Task: estimate the PET-OMAD-S (machine-learned potential) result for Mg4NSbCl2 (I-4m2).
Answer: formation energy per atom -0.87 eV/atom

Task: estimate the PBEsol result for TiO2-II (Pbcn) (+2.4% biaxial strain in the (010) plane).
Answer: calculated minimum direct band gap 2.334 eV
In the lab, unstrained TiO2 (anatase, I41/amd) shows a smallest direct gap of 3.5 eV.

Q: What does PBE give for a sheet of HfSnS2Se2 (-2% uniaxial strain in its plane, at right angles to a shortest lattice vector)?
A: The strain energy per atom is 2.645 meV atom⁻¹ and the σ2D (uniaxial, tensile positive) is -0.802 N/m.

Q: What does LDA give for NbCoBa2O6 (P4/mmm, no. 123)?
A: The magnetic moment is 0.31 Bohr magnetons per atom.

Q: What does PBE give for rock salt CrN (-3% uniaxial strain along [111], other dimensions held) (remark: not the ground state; doubtful)?
A: The magnetic moment is 1.16 Bohr magnetons per atom.

Task: estimate the PBEsol0 result for SnMgO2 (P21/m) (remark: doubtful).
Answer: calculated minimum direct band gap 3.786 eV

Task: estimate the PBEsol result for BiScNa2Sb (P4/nmm, no. 129) (+1.6% biaxial strain in the (001) plane).
Answer: lattice strain Δd/d0 of the (001) planes -0.977 %

Q: What does PBE give for VNb2TaN4 (R3m, no. 160) (at 3 GPa)?
A: The density of states N(E) averaged over approximately EF ± 0.2 eV is 0.601 states/eV per atom.

Task: estimate the PBEsol result for NaLiNb2O6 (R3).
Answer: volume per atom 11.4 A^3/atom

Task: estimate the PBEsol result for Al3GaZn2O8 (Cm, no. 8) (+1% uniaxial strain along [010]).
Answer: longest Zn bond length in the first coordination shell 1.957 Å and mean lateral strain ε_lat -0.356 %

Q: What does PBEsol give for MnP-type FeP (Pnma) (+1.5% biaxial strain in the (001) plane)?
A: The volume per atom is 11.2 A^3/atom.
In experiments on unstrained FeP (Pnma), the volume is 11.80 Å³/atom (diffraction).

Task: estimate the PET-OMat-S (machine-learned potential) result for Zr5Hf2N7 (C2/m, no. 12) (-1.2% biaxial strain in the (010) plane).
Answer: volume per atom 11.8 A^3/atom

Q: What does SevenNet-l3i5 (machine-learned potential) give for Zn6SeSTe4 (P3, no. 143)?
A: The volume per atom is 27.0 A^3/atom.

Q: What does LAK give for MnPdPtNi (Pmmm)?
A: The magnetic moment is 1.36 Bohr magnetons per atom.

Q: What does HSE06@PBE give for BN (P-6m2, no. 187) (-1.6% biaxial strain in the (0001) plane)?
A: The calculated minimum direct band gap is 5.970 eV.
In the lab, BN (hexagonal (layered), P63/mmc) shows a smallest direct gap of 6.42 eV (film, 300 K, photocurrent excitation spectroscopy).

Task: estimate the revPBE result for TiNbO4 (Imm2) (remark: doubtful: it includes the strain energy of another functional's geometry).
Answer: formation energy per atom -2.66 eV/atom

Q: What does PBE give for a freestanding sheet of BiScSb2Se2Te4 (remark: doubtful)?
A: The IP is 5.42 eV.

Task: estimate the r²SCAN result for AuCuSn2 (Pnnm).
Answer: density of states N(E) averaged over approximately EF ± 0.2 eV 0.312 states/eV per atom

Q: What does HSE06 give for Ga8P3As5 (P2, no. 3)?
A: The calculated minimum direct band gap is 1.887 eV.

Task: estimate the SevenNet-l3i5 (machine-learned potential) result for Al4NiPd2Co (I4mm, no. 107).
Answer: compression modulus 150 GPa

Task: estimate the PBE+D3(BJ) result for 4H-CdI2 (P63mc) (remark: without LO-TO splitting).
Answer: highest optical phonon frequency at Γ 148 cm-1

Q: What does LDA+SOC give for TaMoSe2Te2 (P-6m2)?
A: The calculated band gap is 0.00 eV.

Task: estimate the PBEsol result for In3PAs2 (P3m1, no. 156).
Answer: compression modulus 59 GPa

Q: What does SCAN give for Ta4Co7Cu (C2/m)?
A: The volume per atom is 12.3 A^3/atom.